Computed values

* monoclinic CoGeF₄ [#15]: DFT-HSE06 hole eff. mass (directional harmonic avg.) 2.530 m_0, highest spin moment of any atom 2.709 Bohr magnetons
* monoclinic Sr₂SnH₈ [#12]: DFT-r2SCAN density 3.109 g cm⁻³, nearest-neighbor distance averaged over all atoms 2.055 Å, cell parameter a 9.865 Å, unit-cell edge length b 7.499 Å, c-axis lattice parameter 4.621 Å, lattice parameter β (conventional cell) 109.3 deg
* monoclinic VReTe₄ [#8], external pressure of 4 GPa: optB86b-vdW average DOS within approximately ±0.2 eV of the Fermi level 0.500 states/eV per atom
* orthorhombic MgIr₂Ge₂ [#59]: DFT-PBEsol (remark: without LO-TO splitting) top zone-centre optical mode 325 cm^-1
* rhombohedral GaSb₄P₂As₃ [#160]: DFT-r2SCAN average DOS within approximately ±0.2 eV of the Fermi level 0.125 states/eV per atom
* tetragonal HfZrSi₂As₂ [#99]: PET-OMAD-S (machine-learned potential) formation energy per atom -0.8 eV atom⁻¹
* trigonal Hf₂ZrSn₂Se₁₀ [#164]: DFT-r2SCAN (remark: doubtful: it includes the strain energy of another functional's geometry) formation energy per atom -1.1 eV atom⁻¹
* orthorhombic BaPdNiAl₅ [#44]: PET-OMat-S (machine-learned potential) volume per atom 19 Å³ per atom
* trigonal Mn₂FePt₉ [#164]: DFT (LDA) net spin moment 1.1 Bohr magnetons per atom
* rhombohedral TiSnTaS₆ [#146]: rVV10 bulk elastic modulus 37 GPa
* tetragonal lutetium orthotantalate [#88]: DFT-HSE06 volume per atom 12 Å³ per atom [lab value: LuTaO4 (P2/c): volume = 11.92 Å³/atom (diffraction)]
* orthorhombic SiSeS [#57], Pbcm-type order, 33% pairs of dissimilar atoms: r2SCAN+D3(BJ) formation energy per atom -0.7 eV atom⁻¹